Simulation summary

Formula  Space group  Case  Method  Remark  Result  experiment
orthorhombic GaRu3NbTi  Amm2  -  HISS  -  density of states within about 0.2 eV of the Fermi level 0.080 states/eV per atom  -
monoclinic InNaCs2Br4  P2/m  -  SevenNet-l3i5 (machine-learned potential)  -  bulk modulus 13 GPa  -
tetragonal GaCo2LiSe4  I-42m  -  ωB97X  -  calculated smallest direct gap 7.838 eV; largest spin moment on one atom 2.548 μB  -
rhombohedral Rh3Ta  R-3m  -  r2SCAN+SOC  -  volume 14.4 Å³ per atom  Rh3Ta (Pm-3m): volume = 14.38 Å³/atom (diffraction)
orthorhombic Cu2GeS2Te  Imm2  +1% uniaxial strain along [010]  HSE12s  -  calculated band gap 1.13 eV  -
beta-cristobalite SiO2  I-42d  -1% uniaxial strain along [110]  DFT-PBEsol  -  calculated band gap 5.80 eV  unstrained SiO2 (quartz, P3121): band gap = 9.0 eV (approximate)
orthorhombic Cu2GeSSe2  Cmc21  -  DFT-r2SCAN  doubtful  hole mass (harmonic mean over directions) 1.014 m_e  -
monoclinic ordered Cd0.25Hg0.75O  Pm  +2% biaxial strain in the (010) plane  PET-MAD-S 1.6+D3(BJ) (machine-learned potential)  -  lowest optical phonon at the zone centre (negative if imaginary) 44.44 cm⁻¹  -